Computed values

r2SCAN meta-GGA run on Fe6Ga2Al [C2/m], (100) surface, 3.9 Å film finished: maximum atom-resolved spin moment = 3.204 Bohr magnetons
r2SCAN meta-GGA run on YInAl₄N₆ [Cm], scandium substitutional on aluminum (Sc_{Al}) (site 1 of 2), 1 in 12 finished: lattice parameter a = 5.741 Å, b-axis length = 10.02 Å, cell length c = 5.168 Å, average bond length at the dopant site (4 nearest neighbors) = 2.043 Å, relative change in volume per atom = 2.013 %
r2SCAN meta-GGA run on Cs₃IrF₆ [C2/m], neutral interstitial oxygen (Oᵢ), 30-atom cell (remark: doubtful: differences from other cells or methods may come from unequal k-meshes, smearings or other settings) finished: maximum atom-resolved spin moment = 0.744 Bohr magnetons
SevenNet-0 (machine-learned potential) run on CoPd [Pmma] finished: volume per atom = 13.5 Å^3/atom
vdW-DF2 run on ZnPbAsSb [I2₁2₁2₁] finished: volume per atom = 34.2 Å^3/atom
DFT (PBEsol) run on MoPt [Pmma], (110) surface, 7.0 Å film finished: mean distance to the closest neighbouring atom = 2.616 Å, slab thickness d between the centres of the outermost atoms = 5.615 Å, shortest interatomic distance = 2.587 Å
r2SCAN+D3(BJ) run on HfZrW₄O₁₆ [C2/m] (remark: doubtful) finished: hole effective mass (harmonic mean over directions) = 3.703 m0
r2SCAN meta-GGA run on Ba₂TiSe₄ [I4/mmm], (1 0 0) slab, 9.8 Å film finished: mean distance to the closest neighbouring atom = 2.716 Å, slab thickness d between the centres of the outermost atoms = 8.229 Å, shortest interatomic distance = 2.354 Å
HSE06 hybrid DFT run on rocksalt neodymium phosphide, (0 0 1) slab, 5.8 Å film finished: maximum atom-resolved spin moment = 2.853 Bohr magnetons
DFT-LDA run on germanium monosulfide [P6₃mc], nanosheet, 2 layers (remark: doubtful) finished: ionization potential = 5.91 eV [experiment: GeS (orthorhombic layered, Pnma): ionisation energy = 5.74 eV (XPS)]
DFT (PBEsol) run on PtHg [P4/mmm], (1 1 0) slab, 16.8 Å film finished: γ_surf = 1.12 J/m²
HSE06 hybrid DFT run on magnesium tin nitride [Pna2₁] finished: volume per atom = 13.8 Å^3/atom
HSE06 hybrid DFT run on MoRh4Pt4 [I4/mmm], (100) surface, 16.3 Å film finished: calculated band gap = 0.00 eV
MACE-MPA-0 (machine-learned potential) run on Sr₄Zn₂SbP₃ [Cm] finished: volume per atom = 27.1 Å^3/atom
r2SCAN meta-GGA run on Ga₅AlN₂P₄ [Cm] finished: lattice parameter a = 13.57 Å, b-axis length = 3.630 Å, cell length c = 8.588 Å
DFT-LDA run on Zr₃Ga₃Al [C2/m], (1 0 0) slab, 9.7 Å film finished: DOS near E_F (about ±0.2 eV) = 0.482 states/eV per atom